[PBE] TiIr (space group P4/mmm): shear modulus G = 79.9 GPa, elastic modulus = 215 GPa
[r2SCAN+rVV10] AuKTe (space group P6₃/mmc): shear modulus G = 18 GPa, elastic modulus = 47 GPa
[r2SCAN] Th(SO4)(SeO4) (space group I-4m2): shear modulus G = 26 GPa, elastic modulus = 71 GPa
[r2SCAN] Ba₅In₄S₇Te₄ (space group Imm2): shear modulus G = 16 GPa, elastic modulus = 42 GPa
[r2SCAN] wurtz-kesterite Ag₂S₄SiZn: shear modulus G = 20 GPa, elastic modulus = 56 GPa
[r2SCAN] Li3NbO4 (space group I-42m), no spin: shear modulus G = 34 GPa, elastic modulus = 87 GPa
[PBE] N₂RbTa (space group R-3m): shear modulus G = 85 GPa, elastic modulus = 207 GPa
[r2SCAN] EuPd2Cd2 (space group I4/mmm): shear modulus G = 17 GPa, elastic modulus = 47 GPa
[r2SCAN] CrN₂W (space group Amm2): shear modulus G = 126 GPa, elastic modulus = 327 GPa
[r2SCAN] CdP₂ (space group Pna2₁): shear modulus G = 30 GPa, elastic modulus = 78 GPa
[PBE] GeMgZn (space group P4/nmm): shear modulus G = 12 GPa, elastic modulus = 34 GPa
[r2SCAN] TiFeBe2Ge (space group I4/mmm): shear modulus G = 88 GPa, elastic modulus = 218 GPa
[r2SCAN+rVV10] KN₂V (space group P4/nmm): shear modulus G = 40 GPa, elastic modulus = 103 GPa
[r2SCAN] B₂Mg₂Na (space group P6₃/mmc): shear modulus G = 31 GPa, elastic modulus = 79 GPa
[r2SCAN] wurtzite InP (space group P6₃mc): shear modulus G = 34 GPa, elastic modulus = 87 GPa [experiment: InP (F-43m): shear modulus = 34.3 GPa (isotropic average of measured elastic constants), Young's modulus = 86 GPa]
[r2SCAN] CrNbN (space group P4/nmm): shear modulus G = 163 GPa, elastic modulus = 395 GPa
[r2SCAN+rVV10] Ba₂Bi₂O₂Se₃ (space group C2/m): shear modulus G = 25 GPa, elastic modulus = 63 GPa
[r2SCAN] MgScTl (space group P6₃/mmc): shear modulus G = 41 GPa, elastic modulus = 101 GPa
[r2SCAN+U] F₇KVZr (space group Pnna): shear modulus G = 26.5 GPa, elastic modulus = 65 GPa
[r2SCAN+rVV10] Ba₇BiCsGe₃ (space group Pm): shear modulus G = 12 GPa, elastic modulus = 30 GPa
[r2SCAN] Al₂MnRe (space group P4mm): shear modulus G = 111 GPa, elastic modulus = 268 GPa
[r2SCAN] CuSnTh (space group P6₃/mmc): shear modulus G = 44 GPa, elastic modulus = 114 GPa
[r2SCAN] Be5NiN3 (space group P-6m2): shear modulus G = 61 GPa, elastic modulus = 165 GPa
[r2SCAN+rVV10] Zn2NBr (space group Pna21): shear modulus G = 26 GPa, elastic modulus = 67 GPa